| Crystal | Space group | Case | Functional | Remark | Result | experimental value |
|---|---|---|---|---|---|---|
| Cs3OBr | Pm-3m | - | r²SCAN | - | total magnetic moment per atom 0.00 Bohr magnetons per atom | - |
| Pd3Te4 | C2/m | (100) surface | r²SCAN+rVV10 | - | specific surface energy 0.46 J/m^2 | - |
| La1 O6 Ru1 Sr1 Zn1 | Pc | - | r²SCAN | - | G-modulus 62 GPa; Young's modulus 164 GPa | - |
| technetium silicide (Tc<sub>2</sub>Si) | I4/mmm | - | r²SCAN | - | mass density 9.41 g cm⁻³; formation energy with respect to competing phases -47 meV atom⁻¹; cohesive energy (E<sub>coh</sub>) 6.16 eV/atom; density of states at the Fermi level 0.46 per eV per atom | - |
| Ag3SbS4 | I-42m | - | r²SCAN | - | G-modulus 12 GPa; Young's modulus 33 GPa | - |
| Ni5GeAs | P4/mmm | - | r²SCAN | - | ΔH<sub>f</sub> -0.24 eV/atom | - |
| copper beryllium tin telluride (Cu<sub>2</sub>BeSnTe<sub>4</sub>) | I-42m | - | r²SCAN | - | ΔH<sub>f</sub> -0.23 eV/atom | - |
| Ge2 Te3 | C2/m | - | HSE06 | - | calculated band gap 1.17 eV | - |
| lammerite-β (Cu<sub>3</sub>(AsO<sub>4</sub>)<sub>2</sub>) | - | - | r²SCAN+U | - | mass density 5.02 g cm⁻³; formation energy with respect to competing phases -15 meV atom⁻¹ | Cu3(AsO4)2 (lammerite, P21/c): density 5.263 g/cm³ (X-ray density from cell) |
| copper aluminum tin sulfide (CuAlSnS<sub>4</sub>) | Imma | (121) face | r²SCAN | - | specific surface energy 0.54 J/m^2 | - |
| magnesium nickel oxide (Mg<sub>3</sub>NiO<sub>4</sub>) | Pm-3m | - | the RPA on the spins' coupling (on r²SCAN+U's orbitals) | - | RPA ferromagnetic stabilization energy -135 meV per magnetic atom; RPA cation–anion–cation exchange constant -22.5 meV | - |
| olivine Mg<sub>2</sub>SiO<sub>4</sub> | - | - | diffusion Monte Carlo on cohesion (with LDA's fixed nodes, against r²SCAN+rVV10) | - | diffusion Monte Carlo correction to the cohesive energy -0.14 eV/atom | - |
| ErMn2Ge2 | I4/mmm | - | r²SCAN | 4f moments left out | largest atom-resolved magnetic moment 3.48 Bohr magnetons; magnetic polarization J 0.00 T; Fermi-level spin polarization magnitude 0.00 %; lowest energy among non-FM spin configurations, referenced to FM -50 meV per magnetic atom | ordered moment 7.7 μB (for Er, 4.2 K, neutron powder diffraction) |
| As1 La1 Te1 | Pnma | - | r²SCAN+D4 | - | atomic volume 28.6 Å^3/atom | volume 28.05 Å³/atom (153 K, diffraction) |
| strontium copper nitride (Sr<sub>6</sub>Cu<sub>3</sub>N<sub>5</sub>) | P4<sub>2</sub>mc | - | HSE06 | - | calculated band gap 1.48 eV | - |
| Nd2(CN2)3 | R-3c | - | HSE06 | 4f levels left out | calculated lowest direct bandgap 4.98 eV | - |
| FeB4 | Pnnm | - | r²SCAN | the magnetic order is undecided | largest atom-resolved magnetic moment 0.13 Bohr magnetons; magnetic polarization J 0.06 T; Fermi-level spin polarization magnitude 57.9 %; lowest energy among non-FM spin configurations, referenced to FM 2 meV per magnetic atom | - |
| TlInSe2 | R-3m | - | HSE06 | - | calculated band gap 0.43 eV | TlInSe2 (I4/mcm): band gap 1.2 eV (indirect) |
| Al1 Ge1 Se3 | P-31m | - | rev-vdW-DF2 | - | atomic volume 23.7 Å^3/atom | - |
| Ge1 Mg2 N4 Sn1 | Pc | - | r²SCAN | - | bulk modulus 146 GPa | - |
| As1 S4 Sc1 | P-1 | - | the RPA on a reaction (on r²SCAN's orbitals) | - | ΔE<sub>RPA</sub> for loss of S(s) -0.45 eV per S atom | - |
| intermetallic Sc<sub>4</sub>FeAl<sub>3</sub> | Im-3m | - | r²SCAN | - | atomic volume 18.7 Å^3/atom | - |
| CdI2-type ZrTe<sub>2</sub> | - | - | r²SCAN+rVV10 | - | ΔH<sub>f</sub> -1.05 eV/atom | formation enthalpy -294.1 kJ/mol (powder, 298.15 K, fluorine combustion calorimetry) |
| manganese cobalt boride (Mn<sub>2</sub>CoB<sub>2</sub>) | Cmmm | - | r²SCAN | - | bulk modulus 220 GPa | - |
| ZnCo2O3(O2) | C2/m | - | r²SCAN | - | ΔH<sub>f</sub> -1.15 eV/atom | - |
| intermetallic Na<sub>3</sub>Au<sub>2</sub>Sn | Fmm2 | (010) face | r²SCAN | - | specific surface energy 0.34 J/m^2 | - |
| hafnium molybdenum oxide (Hf<sub>2</sub>MoO<sub>6</sub>) | P-1 | - | r²SCAN+U | - | mass density 9.06 g cm⁻³; formation energy with respect to competing phases 76 meV atom⁻¹ | - |
| Ta3Nb2B6 | Amm2 | (111) surface | r²SCAN | - | specific surface energy 3.07 J/m^2 | - |
| La7Mo7O30 | R-3 | - | PBEsol+DMFT at 600 K | - | fraction of states at the poorer edge of the gap from a single magnetic species in dynamical mean-field theory 2 % | - |
| intermetallic TaCo<sub>4</sub>Be<sub>3</sub> | P4/mmm | (100) face, nonmagnetic calculation | r²SCAN | - | specific surface energy 2.93 J/m^2 | - |
| TiFeNi6 | P4/mmm | - | r²SCAN | - | calculated band gap 0.00 eV | - |
| CaMgPd | Pnma | - | r²SCAN | - | G-modulus 23.1 GPa; Young's modulus 61 GPa | - |